DFT results

| formula | symmetry | case | theory | remark | bulk modulus [GPa] | experiment |
|---|---|---|---|---|---|---|
| Pd2P4S5O7 | P1 | - | MACE-MPA-0 (machine-learned potential) | - | 34 | - |
| InAsO4 | I4_1/a | - | DFT-LDA | - | 176 | - |
| Mg2GeSiP4 | I-4 | - | PET-OMat-S (machine-learned potential) | - | 67 | - |
| Y2ScGa6 | P6/mmm | - | HSE06 hybrid DFT | - | 81 | - |
| ScTaAg | P4/nmm | - | DFT (PBEsol) | - | 111 | - |
| ZrFeNiSi2 | I-4m2 | - | DFT (PBEsol) | - | 194 | - |
| CaMg2Sb2 | P-3m1 | under 6 GPa | PET-OMAD-S (machine-learned potential) | - | 64 | - |
| Li2TlAlSe2S2 | C2 | - | DFT (PBEsol) | - | 40 | - |
| Ni3In2Sn | P6/mmm | - | HISS | - | 126 | - |
| CaLaNi2As2 | P-3m1 | - | PET-OMat-S (machine-learned potential) | - | 79 | - |
| Sr2Ir2AlSi | P4mm | - | MACE-MPA-0 (machine-learned potential) | - | 44 | - |
| MnIrTe | F-43m | - | HSE06 hybrid DFT | - | 125 | - |
| HfRuRhAl | F-43m | - | DFT (PBEsol) | - | 217 | - |
| InAlO3 | R32 | - | DFT (PBEsol) | - | 201 | - |
| NbCu2 | I4/mmm | - | HSE06 hybrid DFT | - | 151 | - |
| In3TeS2 | C2/m | - | HSE06+D3(BJ) | - | 31 | - |
| CsLiSe | P-6m2 | - | DFT (PBEsol) | - | 22 | - |
| Ba2Cd3Ge | R-3m | - | PET-MAD-S 1.6 (machine-learned potential) | - | 36 | - |
| ZrV2CuN | P4/mmm | - | PET-OMAD-S (machine-learned potential) | - | 187 | - |
| Ba2ScAgO4 | P4/mmm | - | MACE-MPA-0+D3(BJ) (machine-learned potential) | - | 86 | - |
| YCu | Pm-3m | - | r2SCAN meta-GGA | - | 75 | bulk modulus 70.5 GPa (single crystal, from single-crystal elastic constants) |
| ZrVC | P2_1/m | - | PET-OMat-S (machine-learned potential) | doubtful: the cell is unstable against strain in DFT | 130 | - |
| Au2CdZn3AlGaS8 | P1 | - | DFT (PBEsol) | - | 74 | - |
| Hf4ZnN2S | P-6m2 | - | MACE-MPA-0 (machine-learned potential) | - | 149 | - |
| Cd2Al2SiGeN6 | P1 | - | SevenNet-l3i5 (machine-learned potential) | - | 168 | - |
| BaPbWO6 | P312 | - | DFT (PBEsol) | - | 77 | - |
| Ni4In5Sn3 | P-43m | - | MACE-MPA-0 (machine-learned potential) | - | 73 | - |
| ZrHf2CuN | P4/mmm | - | PET-OMAD-S (machine-learned potential) | - | 160 | - |
| YRhAuCd | Pmmm | - | MACE-MPA-0 (machine-learned potential) | - | 96 | - |
| NaAlSeS | C2 | - | DFT (PBEsol) | - | 22 | - |
| TaVN | P-3m1 | - | DFT (PBEsol) | - | 263 | - |
| Ta3V2W | Cmmm | - | PET-MAD-S 1.6 (machine-learned potential) | - | 162 | - |